1. WP in P-6m2: PET-OMAD-S (machine-learned potential) K<sub>0</sub> 245 GPa
2. Zn<sub>4</sub>CdS<sub>5</sub> in R3m, on the lattice of CdZn4Se5: GGA-PBEsol m<sub>e</sub>* 0.13 m₀
3. SiC in P-6m2: GFN1-xTB (tight binding) m<sub>e</sub>* 0.84 m₀; vs expt.: SiC (phase not stated): electron mass = 0.6 m_e
4. In2BSb3 in P-3m1: PET-OMat-S (machine-learned potential) elastic stiffness c44 6.91 GPa, isotropic Poisson ratio (VRH) 0.372, polycrystalline longitudinal elastic wave velocity v<sub>l</sub> 2.871 km/s, speed of sound (shear waves, polycrystal) 1.296 km/s, θ<sub>D</sub> from the mean sound velocity 148.5 K
5. Mn3Co4 in R-3m: PET-OMat-S (machine-learned potential) (remark: without LO-TO splitting) highest phonon wavenumber at q = 0 (without LO–TO splitting) 304 cm⁻¹
6. Mn3Sn in P63/mmc, +1% biaxial strain in the (0001) plane: GGA-PBEsol unit cell dimension a 5.421 Å, unit cell dimension c 4.225 Å, density 8.757 g/cm^3, mean nearest-neighbour distance 2.508 Å, shortest Mn–neighbor distance in the first coordination shell 2.439 Å, maximum first-shell bond length around manganese 2.982 Å
7. V<sub>2</sub>FeO<sub>3</sub>F<sub>6</sub> in C2: r²SCAN largest single-site spin moment (m<sub>max</sub>) 4.220 μ_B
8. WC-type CrC: MACE-MPA-0 (machine-learned potential) VRH shear modulus G 125.5 GPa, polycrystalline Young's modulus (Hill) 329.2 GPa, elastic stiffness c11 465.1 GPa, elastic stiffness c12 223.2 GPa, elastic stiffness c13 164.1 GPa, elastic stiffness c33 588.6 GPa
9. Mg<sub>2</sub>CaAs<sub>2</sub> in P-3m1: r2SCAN+D4 K<sub>0</sub> 56 GPa
10. Ba3Zr2O7 in I4/mmm: GGA-PBE K<sub>0</sub> 119 GPa
11. ZrHfGe<sub>2</sub>O<sub>8</sub> in Pmmm: r2SCAN+rVV10 formation enthalpy -2.70 eV atom⁻¹
12. PtPd<sub>2</sub>Fe in Pmmm, +0.8% uniaxial strain along [010]: GGA-PBEsol maximum first-shell bond length around platinum 2.738 Å, average transverse strain -0.307 %
13. LuNaS<sub>2</sub> in R-3m: GGA-PBE density 4.934 g/cm^3, mean nearest-neighbour distance 2.756 Å, unit cell dimension a 3.906 Å, unit cell dimension c 20.02 Å, avg. NN distance at the Na site (6 neighbors) 2.915 Å; vs expt.: a = 3.887, c = 19.706 Å (293 K, diffraction)
14. β′-RuTa: GGA-PBE density 14.64 g/cm^3, mean nearest-neighbour distance 2.757 Å, unit cell dimension a 3.056 Å, unit cell dimension c 3.425 Å, avg. NN distance at the Ta site (14 neighbors) 2.938 Å; vs expt.: density = 14.83 g/cm³ (L1_0), a = 3.02, c = 3.37 Å (diffraction)
15. LiBSe<sub>2</sub> in P3m1, -1.5% biaxial strain in the (0001) plane: r2SCAN0 (remark: doubtful: the step to a band edge, which was taken from another method's bands, may not hold here) calculated bandgap 1.61 eV
16. Mg6CdZnS8 in Cmmm: MACE-MPA-0 (machine-learned potential) formation enthalpy -1.19 eV atom⁻¹
17. GaSe, 2D sheet, on the lattice of GaTe: PBE+D3(BJ) E<sub>vac</sub> − E<sub>CBM</sub> 5.28 eV
18. Ge<sub>3</sub>Si<sub>3</sub>N<sub>8</sub> in Cc, +2% biaxial strain in the (001) plane: GGA-PBEsol elastic strain energy 11.30 meV per atom, average of the two in-plane principal stresses (tension taken as positive) 7.943 GPa
19. MoReS4 in P-6m2: vdW-DF D(E) averaged from about 0.2 eV below to about 0.2 eV above E<sub>F</sub> 0.588 states/eV per atom
20. Al<sub>2</sub>PAs in R3m, +0.5% biaxial strain in the (0001) plane: PET-OMat-S (machine-learned potential) elastic strain energy 0.591 meV per atom, average of the two in-plane principal stresses (tension taken as positive) 0.829 GPa
21. vaesite (NiS<sub>2</sub>): GGA-PBEsol atomic volume 14.0 A^3/atom; vs expt.: volume = 15.32 Å³/atom (295 K, diffraction)
22. MgSnS<sub>2</sub> in P4mm: vdW-DF-cx (remark: doubtful) m<sub>e</sub>* 0.23 m₀
23. Sr4RhTaO8 in C2/m: GGA-PBEsol formation enthalpy -2.64 eV atom⁻¹
24. Zn<sub>2</sub>MgCdSe<sub>4</sub> in P-42m, +1.6% biaxial strain in the (110) plane: SCAN hole effective mass (harmonic mean over directions) 0.326 m₀
25. ZnMgO<sub>2</sub> in Pmn2<sub>1</sub>: r²SCAN calculated bandgap 2.28 eV; vs expt.: Mg0.5Zn0.5O (alloy): band gap = 4.5 eV (film, metastable solid solution)
26. layered hexagonal ScN: PET-MAD-S 1.6+D3(BJ) (machine-learned potential) K<sub>0</sub> 160 GPa; vs expt.: ScN (Fm-3m): bulk modulus = 221 GPa (powder, synchrotron XRD in a diamond anvil cell to 53.9 GPa)
27. Rh<sub>2</sub>MnGe in Fm-3m, on the lattice of MnCo2Ge: SevenNet-0 (machine-learned potential) softest optical mode frequency at q = 0 (negative if unstable) 216.5 cm⁻¹
28. GaIn<sub>3</sub>N<sub>4</sub> in P3m1, +1.6% uniaxial strain along [0001]: LAK elastic strain energy 2.411 meV per atom, longitudinal stress in uniaxial tension (+) or compression (−) 3.681 GPa
29. Pb2FeNbO6 in P4/mmm: DFT-LDA magnetic moment 0.39 μB/atom
30. zinc-blende BeO: GGA-PBEsol one-third of the trace of the high-frequency dielectric tensor 3.134, long-wavelength index of refraction (isotropic average) 1.770, birefringence Δn (n<sub>e</sub> − n<sub>o</sub>) 0.000; vs expt.: BeO (P63mc): electronic permittivity = 2.95 (square of refractive index), size of the birefringence = 0.014 (single crystal); BeO (hexagonal, P63mc): refractive index = 1.719 (293 K)
31. cubic Cs<sub>3</sub>Sb, +1.6% biaxial strain in the (110) plane: PBE+D3(BJ) calculated minimum direct band gap 1.077 eV; vs expt.: unstrained Cs3Sb (alloy, Fd-3m): band gap = 1.6 eV (300 K)
32. NbTaPdS<sub>6</sub>, 2D sheet, +6% uniaxial strain along a shortest lattice vector: PET-MAD-S 1.6 (machine-learned potential) elastic strain energy 33.88 meV per atom, σ<sub>2D</sub> (uniaxial, tensile positive) 5.445 N/m